{"compound": "MoReO6", "space_group": "P4mm", "method": "PET-OMAD-S (machine-learned potential)", "remark": "without LO-TO splitting", "highest Γ-point phonon frequency [cm⁻¹]": 955}
{"compound": "ordered In0.5Al0.5Sb", "space_group": "P-4m2", "system": "+1% axial strain along [100] at fixed cross-section", "method": "DFT-PBEsol", "remark": "without LO-TO splitting", "highest Γ-point phonon frequency [cm⁻¹]": 304}
{"compound": "AlGaInSb3", "space_group": "P3m1", "system": "under uniaxial strain of +2.4% in the [11-20] direction", "method": "MACE-MPA-0 (machine-learned potential)", "remark": "without LO-TO splitting", "highest Γ-point phonon frequency [cm⁻¹]": 284}
{"compound": "GeSSe", "system": "freestanding sheet, strained -3% along both in-plane axes", "method": "DFT-PBE", "remark": "doubtful: the k-mesh, or the interpolation on it, may be too coarse; without LO-TO splitting", "highest Γ-point phonon frequency [cm⁻¹]": 368}
{"compound": "TiSi", "space_group": "Cmmm", "method": "DFT-PBEsol", "remark": "without LO-TO splitting", "highest Γ-point phonon frequency [cm⁻¹]": 365}
{"compound": "2H delafossite InCuO2", "system": "(0001)-plane biaxial strain: -2.4%", "method": "DFT (LDA)", "remark": "without LO-TO splitting", "highest Γ-point phonon frequency [cm⁻¹]": 743, "measured": "unstrained InCuO2 (3-layer polytype, R-3m): highest zone-centre phonon 678 cm⁻¹ (powder, Raman)"}
{"compound": "PtCo3Si4", "space_group": "R3", "method": "MACE-MPA-0 (machine-learned potential)", "remark": "without LO-TO splitting", "highest Γ-point phonon frequency [cm⁻¹]": 377}
{"compound": "Ba2TiSnO6", "space_group": "Fm-3m", "system": "at 2 GPa", "method": "rigid-ion Morse (force field)", "remark": "without LO-TO splitting", "highest Γ-point phonon frequency [cm⁻¹]": 814}